Simulation summary

We ran DFT-PBE on goethite (HFeO2) (space group Pnma, No. 62) (under uniaxial strain of +0.5% in the [100] direction) and found that its a is 10.07 angstrom, its cell length b is 3.016 angstrom, its lattice parameter c is 4.654 angstrom, its density is 4.173 g/cm³, its mean nearest-neighbour (NN) spacing is 1.435 angstrom and its shortest Fe nearest-neighbour distance is 1.884 angstrom. Experimentally, HFeO2 (Pnma) has a = 9.956, b = 3.021, c = 4.608 Å (295 K, on the paper's own axes). Experimentally, unstrained HFeO2 (goethite, Pnma) has a density of 4.2 g/cm³ (average for mineral).
We ran DFT-PBEsol on InGa2N3 (indium gallium nitride) (space group P63mc, No. 186) and found that its computed min. direct gap is 0.555 eV.
When CdF2 (cadmium fluoride) (space group P3121, No. 152) is calculated with TPSS (remark: doubtful: it includes the strain energy of another functional's geometry), the energy per atom referenced to the P6222 structure is 5.11 meV per atom.
We ran HSE06@PBE on Ga5P2As2Sb (space group Cm) (-3% biaxial strain in the (001) plane) and found that its computed band gap Eg is 1.11 eV.
When ordered Hf0.25Zr0.75O2 (space group P-42m, No. 111) (-3% biaxial strain in (110), no Poisson relaxation) is calculated with DFT-PBEsol, the mean nearest-neighbour (NN) spacing is 2.060 angstrom and the shortest Hf nearest-neighbour distance is 2.026 angstrom.
We ran r2SCAN+D3(BJ) on 6H-ZnS (space group P63mc, No. 186) (initial structure: P63mc, variant 2) and found that its average volume per atom is 19.3 Å³ per atom. As measured, ZnS (8-layer polytype, P63mc) has a volume of 19.71 Å³/atom (diffraction).
We ran DFT-PBEsol on Ti2GaAl (space group P4/mmm) and found that its D(E) averaged from about 0.2 eV below to about 0.2 eV above EF is 0.793 states/eV per atom.
When InS (indium sulfide) (space group I4/mcm, No. 140) is calculated with SevenNet-0 (machine-learned potential), the average volume per atom is 26.1 Å³ per atom. Experiment gives InS (Pnnm) a volume of 23.29 Å³/atom (diffraction).
We ran DFT-PBE on rhombohedral GeTe and found that its average volume per atom is 27.9 Å³ per atom. As measured, GeTe (Fm-3m) has a volume of 27.16 Å³/atom (diffraction).
We ran DFT (LDA) on Mn2Co4GeSb (space group R-3m) and found that its total magnetic moment per atom is 1.32 μB per atom.
We ran PW91 on B3 HfN (under biaxial strain of +2.4% in the (001) plane) and found that its computed band gap Eg is 0.00 eV. As measured, unstrained HfN (Fm-3m) has a band gap of 0 eV (a metal, no gap).
When Y2MnCoO6 (yttrium manganese cobalt oxide) (space group P-6m2, No. 187) is calculated with MACE-MPA-0 (machine-learned potential) (remark: not the ground state), the frequency of the lowest Γ-point optical mode (negative values denote imaginary frequencies) is 60.06 cm^-1.
When L10 FePd (spins antiparallel between neighbouring (110) planes) is calculated with r2SCAN+rVV10, the highest spin magnetic moment among all atomic sites is 3.114 μ_B. In the lab, FePd (P4/mmm) shows an ordered moment of 3.01 μB (for Fe, extrapolated from room temperature to 0 K, by neutron diffraction).
When ordered WS1.5Se0.5 (space group P3m1, No. 156) is calculated with GW (G0W0 from PBEsol), the computed band gap Eg is 1.16 eV.
We ran PBE0@PBE on MgHgZnTe3 (magnesium mercury zinc telluride) (space group P3m1, No. 156) and found that its computed band gap Eg is 1.73 eV.
When WTi2VO8 (tungsten titanium vanadium oxide) (space group C222, No. 21) (under uniaxial strain of +2.4% in the [010] direction) is calculated with DFT-PBEsol, the D(E) averaged from about 0.4 eV below to about 0.4 eV above EF is 0.527 states/eV per atom, the spin polarisation in the vicinity of the Fermi level is 49.69 %, the highest spin magnetic moment among all atomic sites is 1.667 μ_B, the strain energy is 0.495 meV per atom and the uniaxial stress σ (positive in tension) is 0.744 GPa.
When TiOF (space group R-3m) is calculated with DFT (r2SCAN), the D(E) averaged from about 0.2 eV below to about 0.2 eV above EF is 0.628 states/eV per atom, the spin polarisation in the vicinity of the Fermi level is 100 % and the highest spin magnetic moment among all atomic sites is 0.931 μ_B.
We ran DFT (LDA) on demicheleite-(Cl) (BiSCl) (space group Pnma, No. 62) (-4.5% strain along [010], no Poisson relaxation) and found that its harmonic mean of the directional hole effective masses is 0.479 mₑ, its strain energy is 13.82 meV per atom and its uniaxial stress σ (positive in tension) is -4.308 GPa.
We ran DFT-PBEsol on YAl5N6 (yttrium aluminum nitride) (space group P2/m, No. 10) and found that its density is 4.548 g/cm³, its mean nearest-neighbour (NN) spacing is 2.037 angstrom, its a is 5.167 angstrom, its cell length b is 2.980 angstrom, its lattice parameter c is 7.300 angstrom and its β angle of the conventional unit cell is 90.15 degrees.
When TaSnS2Se2 (space group P3m1) is calculated with optB88-vdW (remark: doubtful: it includes the strain energy of another functional's geometry), the ΔHf is -0.55 eV/atom.
We ran DFT (r2SCAN) on Cu2AuSn intermetallic (space group Fm-3m, No. 225) (in the Cu2CoSn lattice) and found that its computed band gap Eg is 0.00 eV.
When ordered CdS0.25Se0.75 (space group Pm, No. 6) is calculated with DFT (LDA) (remark: doubtful: it includes the strain energy of another functional's geometry), the ΔHf is -0.55 eV/atom.
When ZnSn3O4 (zinc tin oxide) (space group I4mm, No. 107) (under uniaxial strain of +1% in the [001] direction) is calculated with PBE+D3(BJ), the harmonic mean of the directional hole effective masses is 1.162 mₑ, the strain energy is 0.042 meV per atom and the uniaxial stress σ (positive in tension) is 0.330 GPa.
When LaGdB12 (lanthanum gadolinium boride) (space group Fm-3m, No. 225) is calculated with DFT-PBEsol, the average volume per atom is 9.9 Å³ per atom.